Calculated properties

G0W0 with spin-orbit coupling predicts that Cs2BeSiTe2Se2 (C2) has a calculated VBM–CBM gap of 3.59 eV.
DD-RSH-CAM with spin-orbit coupling predicts that the strontium tungsten oxide Sr3WO6 (R-3) has a calculated VBM–CBM gap of 6.31 eV.
r2SCANh gives the lutetium silver tantalum oxide Lu12AgTa3O28 (P2) a calculated VBM–CBM gap of 1.34 eV.
In experiments on PbS (Fm-3m), the band gap is 0.41 eV (direct). r2SCAN+rVV10 predicts that the lead sulfide PbS (P-1) has a calculated VBM–CBM gap of 1.40 eV.
r2SCAN+rVV10 predicts that Hg2In8SnSe3S13 (R3m) has a calculated VBM–CBM gap of 0.53 eV.
DD-r2SCANH with spin-orbit coupling predicts that the zinc titanium tin nitride Zn2TiSnN4 (Pmn2_1) has a calculated VBM–CBM gap of 3.38 eV.
DFT-r2SCAN predicts that CuMoSBr (P6_3/m) has a calculated VBM–CBM gap of 0.00 eV.
When Ga2O3 (C2/m) is measured, the band gap is 4.6 eV (beta, monoclinic, powder, 300 K, diffuse reflectance). DFT-HSE06 predicts that beta-Ga2O3 (C2/m) has a calculated VBM–CBM gap of 4.18 eV.
DFT-HSE06 gives the mercury zinc telluride HgZn7Te8 (F-43m) a calculated VBM–CBM gap of 1.84 eV.
r2SCAN+rVV10 gives SmSe2S (Cmcm) (remark: 4f levels left out) a calculated VBM–CBM gap of 0.00 eV.
DD-r2SCANH with spin-orbit coupling predicts that K4Li3Tl2Ga3F18 (Immm) has a calculated VBM–CBM gap of 8.14 eV.
DFT-HSE06 predicts that SrCaNCl (P21/m) has a calculated VBM–CBM gap of 3.15 eV.
Experiment gives Ga2S3 (Cc) a band gap of 3.2 eV. DFT-HSE06 gives monoclinic Ga2S3 (Cc) a calculated VBM–CBM gap of 2.94 eV.
HSE06+D3 gives CuGaGe2P4 (I-42m) a calculated VBM–CBM gap of 0.83 eV.
DFT-HSE06 gives Zn2Ni(BF4)2F6 (R-3) a calculated VBM–CBM gap of 3.25 eV.
DFT-HSE06 gives the lanthanum bromide LaBr2 (P-3m1) a calculated VBM–CBM gap of 0.00 eV.